Calculated properties

We ran DFT (PBE) on rocksalt gallium(III) arsenide and found that its longitudinal speed of sound in a polycrystal is 4.086 km/s, its transverse speed of sound in a polycrystal is 1.873 km/s and its elastic Debye temperature is 232.8 K. As measured, GaAs (F-43m) has a longitudinal speed of sound of 5.24 km/s, a transverse speed of sound of 3.35 km/s (single crystal, 300 K, piezoelectrically active shear mode) and a Debye temperature of 360 K (effective value at 300 K).
We ran GFN1-xTB (tight binding) on trigonal silicon carbide [P3m1] and found that its longitudinal speed of sound in a polycrystal is 11.42 km/s, its transverse speed of sound in a polycrystal is 6.775 km/s and its elastic Debye temperature is 995.7 K. Experimentally, SiC (3C, F-43m) has a Debye temperature of 1200 K (300 K). Experimentally, SiC (phase not stated) has a longitudinal speed of sound of 11.73 km/s (ultrasonic) and a transverse speed of sound of 7.2 km/s (ceramic, armour-grade tile, density 3.155 g/cm3, ultrasonic).
When cubic TiLi2Al intermetallic [Fm-3m] is calculated with MACE-MPA-0 (machine-learned potential), the longitudinal speed of sound in a polycrystal is 6.978 km/s, the transverse speed of sound in a polycrystal is 4.551 km/s and the elastic Debye temperature is 607.3 K.
When cubic barium tin oxide [Pm-3m] is calculated with rigid-ion Morse (force field), the longitudinal speed of sound in a polycrystal is 6.207 km/s, the transverse speed of sound in a polycrystal is 3.581 km/s and the elastic Debye temperature is 490.6 K. Experimentally, BaSnO3 (Pm-3m) has a longitudinal speed of sound of 6373 m/s (cubic, ceramic, ultrasonic pulse-echo), a transverse speed of sound of 3333 m/s (cubic, single crystal, 298 K, flux-grown) and a Debye temperature of 522 K (cubic, ceramic, from elastic constants, about 95% dense, ultrasonic pulse-echo).
We ran CHGNet 0.3.0 (machine-learned potential) on half-Heusler NiMnSb [F-43m] and found that its longitudinal speed of sound in a polycrystal is 4.026 km/s, its transverse speed of sound in a polycrystal is 1.822 km/s and its elastic Debye temperature is 236.4 K. Measurements on it find a Debye temperature of 312 K (bulk value, inelastic neutron scattering).
When B1 potassium iodide is calculated with PET-OMAD-S+D3(BJ) (machine-learned potential), the longitudinal speed of sound in a polycrystal is 2.640 km/s, the transverse speed of sound in a polycrystal is 1.359 km/s and the elastic Debye temperature is 132.7 K. In experiments on it, the longitudinal speed of sound is 2.496 km/s (NaCl structure, polycrystal, derived from elastic constants and density, VRH average), the transverse speed of sound is 1.375 km/s (rock salt, single crystal, 300 K, Hill average of single-crystal constants, ultrasonic pulse) and the Debye temperature is 131 K (single crystal).
When cubic MoTeBr [F-43m] is calculated with SevenNet-l3i5 (machine-learned potential), the longitudinal speed of sound in a polycrystal is 3.183 km/s, the transverse speed of sound in a polycrystal is 1.558 km/s and the elastic Debye temperature is 175.7 K.
We ran SevenNet-0 (machine-learned potential) on fcc nickel and found that its longitudinal speed of sound in a polycrystal is 6.095 km/s, its transverse speed of sound in a polycrystal is 3.034 km/s and its elastic Debye temperature is 459.1 K. When it is measured, the longitudinal speed of sound is 5810 m/s, or 5.81 km/s (fcc, 293 K), the transverse speed of sound is 2960 m/s, or 2.96 km/s (from measured elastic properties) and the Debye temperature is 375 K (fcc, mean value).
We ran PET-MAD-S 1.6 (machine-learned potential) on cubic AuIn2 intermetallic [Fm-3m] and found that its longitudinal speed of sound in a polycrystal is 2.893 km/s, its transverse speed of sound in a polycrystal is 1.233 km/s and its elastic Debye temperature is 144.5 K. As measured, AuIn2 (Fm-3m) has a Debye temperature of 187 K.
We ran SevenNet-l3i5 (machine-learned potential) on L12 SnPt3 [Pm-3m] and found that its longitudinal speed of sound in a polycrystal is 3.803 km/s, its transverse speed of sound in a polycrystal is 1.562 km/s and its elastic Debye temperature is 205.6 K.
We ran rev-vdW-DF2 on orthorhombic B3P2As [Imm2] and found that its longitudinal speed of sound in a polycrystal is 9.620 km/s, its transverse speed of sound in a polycrystal is 6.291 km/s and its elastic Debye temperature is 886.0 K.
We ran DFT-LDA on hexagonal AgZn intermetallic [P-6m2] and found that its longitudinal speed of sound in a polycrystal is 4.244 km/s, its transverse speed of sound in a polycrystal is 1.987 km/s and its elastic Debye temperature is 270.0 K. In experiments on AgZn (Pm-3m), the Debye temperature is 217 K (from the low-temperature heat capacity, on a polycrystal).
We ran BLYP on L12 SnPd3 [Pm-3m] and found that its longitudinal speed of sound in a polycrystal is 3.969 km/s, its transverse speed of sound in a polycrystal is 1.924 km/s and its elastic Debye temperature is 246.6 K.
When c-hafnia is calculated with MACE-MPA-0+D3(BJ) (machine-learned potential), the longitudinal speed of sound in a polycrystal is 6.185 km/s, the transverse speed of sound in a polycrystal is 3.287 km/s and the elastic Debye temperature is 495.9 K. Experiment gives HfO2 (P21/c) a Debye temperature of 484 K (polycrystal, from elastic constants, from sonic-resonance elastic moduli).
We ran PET-OMat-S (machine-learned potential) on cubic iron rhodium nitride Fe3RhN [Pm-3m] and found that its longitudinal speed of sound in a polycrystal is 4.896 km/s, its transverse speed of sound in a polycrystal is 2.395 km/s and its elastic Debye temperature is 357.4 K.
When cubic dimagnesium carbide [Fm-3m] is calculated with PET-MAD-S 1.6 (machine-learned potential), the longitudinal speed of sound in a polycrystal is 8.712 km/s, the transverse speed of sound in a polycrystal is 5.441 km/s and the elastic Debye temperature is 751.3 K.
When monoclinic GaB4P5 [Cm] is calculated with GFN1-xTB (tight binding), the longitudinal speed of sound in a polycrystal is 8.887 km/s, the transverse speed of sound in a polycrystal is 5.366 km/s and the elastic Debye temperature is 735.5 K.
When Heusler InNi2Sc is calculated with PET-OMat-S (machine-learned potential), the longitudinal speed of sound in a polycrystal is 4.984 km/s, the transverse speed of sound in a polycrystal is 2.534 km/s and the elastic Debye temperature is 339.7 K.
We ran DFT-LDA on orthorhombic Al3PAs2 [Imm2] and found that its longitudinal speed of sound in a polycrystal is 6.403 km/s, its transverse speed of sound in a polycrystal is 3.580 km/s and its elastic Debye temperature is 425.6 K.
We ran CHGNet 0.3.0 (machine-learned potential) on rocksalt lanthanum monoselenide and found that its longitudinal speed of sound in a polycrystal is 3.927 km/s, its transverse speed of sound in a polycrystal is 1.748 km/s and its elastic Debye temperature is 192.2 K. Measurements on LaSe (Fm-3m) find a Debye temperature of 231 K (NaCl type, calorimetric, from specific heat at helium temperatures).
We ran DFT (PBEsol) on cubic hafnium vanadium nitride Hf3VN4 [Pm-3m] (in the Hf3TiN4 lattice) and found that its longitudinal speed of sound in a polycrystal is 6.416 km/s, its transverse speed of sound in a polycrystal is 3.773 km/s and its elastic Debye temperature is 561.4 K.
We ran EAM (force field) on face-centered cubic aluminum and found that its longitudinal speed of sound in a polycrystal is 6.359 km/s, its transverse speed of sound in a polycrystal is 3.084 km/s and its elastic Debye temperature is 404.4 K. Measurements on Al (Fm-3m) find a longitudinal speed of sound of 6.42 km/s (polycrystal, 295 K), a transverse speed of sound of 3.04 km/s (polycrystal, 295 K) and a Debye temperature of 390 K (fcc, calorimetric).
We ran PET-OMat-S (machine-learned potential) on cubic potassium hexabromorhenate(IV) [Fm-3m] (in the K2ReCl6 lattice) and found that its longitudinal speed of sound in a polycrystal is 3.098 km/s, its transverse speed of sound in a polycrystal is 1.510 km/s and its elastic Debye temperature is 165.8 K.
When cubic magnesium gallium phosphide Mg3GaP [Pm-3m] is calculated with PET-MAD-S 1.6 (machine-learned potential), the longitudinal speed of sound in a polycrystal is 5.333 km/s, the transverse speed of sound in a polycrystal is 2.821 km/s and the elastic Debye temperature is 331.6 K.
We ran MS2 on cubic germanium monosulfide [Fm-3m] and found that its longitudinal speed of sound in a polycrystal is 5.584 km/s, its transverse speed of sound in a polycrystal is 3.400 km/s and its elastic Debye temperature is 415.7 K.
We ran DFT-LDA on rhombohedral zinc germanium arsenide [R3m] and found that its longitudinal speed of sound in a polycrystal is 4.511 km/s, its transverse speed of sound in a polycrystal is 2.374 km/s and its elastic Debye temperature is 282.1 K. Experiment gives ZnGeAs2 (I-42d) a transverse speed of sound of 2.73 km/s and a Debye temperature of 263 K (from elastic constants).
When cubic copper tin phosphide Cu4SnP4 [P-43m] is calculated with PET-MAD-S 1.6 (machine-learned potential), the longitudinal speed of sound in a polycrystal is 4.744 km/s, the transverse speed of sound in a polycrystal is 1.949 km/s and the elastic Debye temperature is 249.7 K.
We ran PET-MAD-S 1.6 (machine-learned potential) on cubic tin hydride SnH2 [Fm-3m] and found that its longitudinal speed of sound in a polycrystal is 3.576 km/s, its transverse speed of sound in a polycrystal is 1.467 km/s and its elastic Debye temperature is 212.0 K.
When GaAl4P5 [Imm2] is calculated with DFT-LDA, the longitudinal speed of sound in a polycrystal is 7.487 km/s, the transverse speed of sound in a polycrystal is 4.196 km/s and the elastic Debye temperature is 511.6 K.
We ran EAM (force field) on B2 CoFe and found that its longitudinal speed of sound in a polycrystal is 5.772 km/s, its transverse speed of sound in a polycrystal is 2.857 km/s and its elastic Debye temperature is 424.5 K.
We ran MACE-MPA-0 (machine-learned potential) on Ca3NSb [Pm-3m] and found that its longitudinal speed of sound in a polycrystal is 5.668 km/s, its transverse speed of sound in a polycrystal is 3.466 km/s and its elastic Debye temperature is 400.2 K.
When rocksalt scandium mononitride is calculated with vdW-DF-cx, the longitudinal speed of sound in a polycrystal is 9.903 km/s, the transverse speed of sound in a polycrystal is 6.168 km/s and the elastic Debye temperature is 902.9 K. Experimentally, it has a Debye temperature of 721 K.